Compound; Space group; Case; measured; Theory; Remark; Result
LiLa2AuO2S2; P-4m2; -; -; DFT-HSE06; -; calculated minimum direct energy gap 2.435 eV
HgGa2S2Se2; C2, no. 5; P = 3 GPa; -; DFT-HSE06; -; calculated minimum direct energy gap 2.266 eV
In2Al2PAs3; P-4m2, no. 115; keeping the In2Al2PSb3 lattice; -; GW (G₀W₀@r2SCAN); -; calculated minimum direct energy gap 0.434 eV
Fr6H2BrCl3; Cm, no. 8; +3% biaxial strain parallel to (100); -; DFT-r2SCAN; -; calculated minimum direct energy gap 3.084 eV
yttrium silver oxide YAgO2; P63/mmc, no. 194; P = 8 GPa; -; DFT-HSE06; -; calculated minimum direct energy gap 4.349 eV
BaZrAsPO8; Cm; -2.4% biaxial strain in the (001) plane, other dimensions held; -; DFT-PBEsol; -; calculated minimum direct energy gap 4.185 eV
CsSbBr6; R-3, no. 148; -; -; DFT-HSE06; -; calculated minimum direct energy gap 2.243 eV
GaAl3N4; R-3m; -; Al0.75Ga0.25N (alloy, wurtzite, P63mc): band gap 5.25 eV (film, 300 K, deep-UV photoluminescence); DFT-HSE06; -; calculated minimum direct energy gap 5.354 eV
Ca2CdSbBi; Cmc21, no. 36; keeping the Ca2MgSbBi lattice; -; DFT-HSE06; -; calculated minimum direct energy gap 0.717 eV
GaB2P3; P3m1, no. 156; P = 8 GPa; -; DFT-HSE06; -; calculated minimum direct energy gap 2.196 eV
barium strontium zinc oxide BaSr2Zn3O6; C2, no. 5; P = 4.5 GPa; -; DFT-PBEsol; -; calculated minimum direct energy gap 2.427 eV
Al4Te3SeAt4; P1, no. 1; P = 0.5 GPa; -; HSE06+D3; -; calculated minimum direct energy gap 1.971 eV
strontium scandium silver oxide Sr2ScAgO4; P4/mmm, no. 123; -; -; CAM-B3LYP; -; calculated minimum direct energy gap 6.381 eV
Ba2MgCdZn2Se6; C2/m, no. 12; -; -; DFT (LDA); -; calculated minimum direct energy gap 1.840 eV
PtN2; Pa-3; +1.6% biaxial strain in the (001) plane; -; GW (G₀W₀@r2SCAN); -; calculated minimum direct energy gap 1.982 eV
CH5NO2; Pc, no. 7; P = 3 GPa; -; r2SCAN+D3(BJ)-ATM; -; calculated minimum direct energy gap 4.655 eV
Ba5Sb2OSe; P4/mmm, no. 123; -; -; DFT-HSE06; -; calculated minimum direct energy gap 1.153 eV
ordered GaTe0.5S0.5; P63mc, no. 186; +2.4% equibiaxial strain in (0001), other strain components zero; -; rVV10; -; calculated minimum direct energy gap 0.716 eV
MgHg2Se2Te; Cmc21, no. 36; -; -; PBEsol0; -; calculated minimum direct energy gap 0.927 eV
KNaAg2C4N4; P2/m, no. 10; P = 4 GPa; -; mTASK; -; calculated minimum direct energy gap 3.592 eV
ordered GaP0.8As0.2; Imm2, no. 44; keeping the Al5P4As lattice; GaP0.8As0.2 (alloy, F-43m): smallest direct gap 2.44 eV (polycrystal, 1e+17 carriers per cm³, 300 K, electroreflectance); DFT-HSE06; -; calculated minimum direct energy gap 2.301 eV
lithium silver bromide Li4AgBr5; R3m, no. 160; -; -; PBE0-1/3; -; calculated minimum direct energy gap 5.226 eV
Rb5HBr3F; Cm; on the lattice of Cs5HBr3F; -; DFT-HSE06; -; calculated minimum direct energy gap 4.029 eV
magnesium mercury zinc sulfide Mg2Hg2ZnS5; R3m, no. 160; -1.5% biaxial strain parallel to (11-20); -; DFT-HSE06; -; "calculated minimum direct energy gap 1.492 eV; strain energy per atom 3.237 meV per atom; half-trace of the in-plane stress tensor (compression negative) -1.466 GPa"
rock salt cadmium monosulfide; Fm-3m, no. 225; uniaxial strain ε = -0.5% along [110]; unstrained CdS (greenockite, P63mc): band gap 2.4 eV; WC; doubtful: the gap is so narrow that the bands may be crossed or inverted; calculated minimum direct energy gap 1.570 eV
ZnInNO; Pmc21, no. 26; -; -; revPBE0; -; calculated minimum direct energy gap 2.052 eV
rubidium hydride (RbH); P63/mmc, no. 194; keeping the CsH lattice; unstrained RbH (Fm-3m): band gap 4.91 eV (powder, optical transmission); DFT-HSE06; -; calculated minimum direct energy gap 3.735 eV
ordered Si0.5Sn0.5; I212121, no. 24; -; -; DFT-HSE06; -; calculated minimum direct energy gap 0.787 eV
BiInSe3; R3m; -; -; rVV10; -; calculated minimum direct energy gap 0.744 eV
In2Se5S; P1; -; -; DD-r2SCANH; -; calculated minimum direct energy gap 1.677 eV
Ga2B5N6P; R3m; -; -; DFT-HSE06; doubtful; calculated minimum direct energy gap 1.408 eV
In5Ga2P7; I-4m2; -; -; DFT-HSE06; -; "calculated minimum direct energy gap 1.567 eV; hole effective mass (harmonic mean over directions) 0.205 mₑ"